compound & symmetry & system & experimental value & method & ρ$_{ph}$(300 K) in the ab plane [micro-ohm cm] & phonon contribution to the c-axis resistivity at 300 K [micro-ohm cm] & electron-phonon coupling constant λ & electron mean free path at 300 K [nm] \\
\hline
Ti2TaNbRu4 & P4/mmm & - & - & DFT-r2SCAN & 49.59 & 48.79 & 0.866 & 3.298 \\
Ta1 V1 & P4/mmm, tetragonal & 3/3 superlattice & Ta0.5V0.5 (alloy, Im-3m): electron–phonon coupling constant 0.558 (by McMillan's formula, McMillan formula) & DFT-r2SCAN & 26.84 & 51.08 & 1.276 & 1.899 \\
Ga4 Hf1 V2 & I4/mmm, tetragonal & - & - & DFT-r2SCAN & 40.48 & 39.65 & 0.204 & 8.234 \\
B11 TiAu & P4/nmm, tetragonal & - & - & DFT-r2SCAN & 12.89 & 32.74 & 0.248 & 8.902 \\